When tetragonal Mn₃TaSc₂ [No. 123] is calculated with PBEsol, the near-Fermi-level density of states (DOS, window half-width ≈ 0.2 eV) is 1.181 states/eV per atom and the spin polarization P close to the Fermi level is -72.04 %.
In experiments on unstrained AlFe3 (D03, Fm-3m), the ordered moment is 1.46 μB (for Fe, 298 K, A site, neutron diffraction). We ran HSE06 on D03 AlFe₃ (-2% biaxial strain in the (111) plane) and found that its near-Fermi-level density of states (DOS, window half-width ≈ 0.2 eV) is 0.405 states/eV per atom, its spin polarization P close to the Fermi level is -42.10 % and its maximum site-projected spin moment is 2.871 Bohr magnetons.
We ran PET-OMAD-S (machine-learned potential) on orthorhombic PdK₂Se₂ [No. 71] and found that its formation energy per atom is -0.89 eV/atom.
When hexagonal Eu₂Zn₂GeSn [No. 187] is calculated with HSE06 (remark: doubtful: it relaxed to a cell whose proportions differ from the given one's by over 8%), the elastic stiffness coefficient c13 is 24.68 GPa, the elastic stiffness coefficient c33 is 44.77 GPa, the elastic stiffness coefficient c44 is 35.23 GPa, the maximum site-projected spin moment is 6.988 Bohr magnetons, the Poisson's ratio (Hill) is 0.185 and the longitudinal sound velocity v_l (polycrystalline) is 3.644 km/s.
When orthorhombic MoRe₃O₁₂ [No. 47] is calculated with rSCAN, the near-Fermi-level density of states (DOS, window half-width ≈ 0.4 eV) is 0.191 states/eV per atom.
When hexagonal NpI₃ [No. 176] is calculated with PET-OMat-S+D3(BJ) (machine-learned potential) (remark: not the ground state), the elastic stiffness coefficient c44 is 27.28 GPa, the Poisson's ratio (Hill) is 0.286, the longitudinal sound velocity v_l (polycrystalline) is 2.551 km/s, the S-wave velocity of the polycrystalline material is 1.396 km/s and the elastic-constant Debye temperature T_D is 140.2 K.
Experiment gives Ga5Mn2 (P4/mbm) at ambient pressure a saturation moment per atom of 0.3871 μB (magnetisation measurement). When tetragonal Ga₅Mn₂ [No. 127] (at 3 GPa) is calculated with PBEsol, the total magnetic moment per atom is 0.55 Bohr magnetons per atom.
We ran LDA on tetragonal MoTa₇ [No. 139] and found that its near-Fermi-level density of states (DOS, window half-width ≈ 0.2 eV) is 1.230 states/eV per atom.